Computed values

Pd2Cu2Zn3Sn (R-3m), compare: mixture; LDA against the same mixture; ΔE_LDA vs. competing-phase mixture: 69 meV atom⁻¹
WTeO5 (P21); DFT (r2SCAN); formation energy: -1.76 eV atom⁻¹
CsBiOSe (P4/nmm); PBEsol, harmonic; lowest Γ-point optical phonon frequency (PBEsol, negative if imaginary): 40 1/cm; ω_max(Γ) (PBEsol, no NAC): 621 1/cm; minimum phonon wavenumber over wave vectors that double the unit cell (DFT-PBEsol, negative when imaginary): 20 1/cm; most negative imaginary-mode wavenumber calculated with the PBEsol functional (0 if none): 0 1/cm; highest PBEsol phonon frequency: 627 1/cm; centroid of the PBEsol phonon density of states: 135 1/cm
YRhH4 (Cmcm); DFT-PBEsol; resistivity ρ at 300 K: 22.1 μΩ cm
RbPSe2F2 (C2/c); r2SCAN+rVV10; magnetic moment: 0.00 μB/atom
Tl2BaTe2O8 (R-3m); DFT-PBE; hole effective mass in the heaviest direction: 5.93 mₑ; valence-band DOS effective mass: 10.71 mₑ; splitting between the top two valence bands at the VBM: 0.08 eV; minimum splitting between the top two valence bands near the VBM: 0.00 eV
Si2OI2 (C2/m); r2SCAN+D4; minimum splitting between the top two valence bands near the VBM: 1.34 eV; hole effective mass in the lightest direction: 0.16 mₑ; hole effective mass in the heaviest direction: 1.27 mₑ; splitting between the top two valence bands at the VBM: 1.62 eV; hole effective mass averaged in the layer plane: 0.28 mₑ
calcite-type FeBO3 (R-3c); DFT (r2SCAN); V/N: 8.9 Å³ per atom; vs lab value: volume = 8.95 Å³/atom (diffraction)
Sr2GaNbO6 (R-3); r2SCAN+rVV10; electron DOS mass: 5.54 mₑ; electron effective mass in the lightest direction: 1.89 mₑ; electron effective mass in the heaviest direction: 2.14 mₑ; energy separation to the next conduction band at the CBM: 0.02 eV; valence-band DOS effective mass: 9.65 mₑ; hole effective mass in the lightest direction: 2.05 mₑ
NaAuSe (Pmma); hybrid DFT (HSE06); calculated minimum direct energy gap: 2.28 eV
TaNb2GaB4 (P-6m2); isotropic Eliashberg theory in PBEsol; isotropic Migdal–Eliashberg critical temperature: 0.5 K
NiTi2Te4 (C2/m); r2SCAN+rVV10; V/N: 22.8 Å³ per atom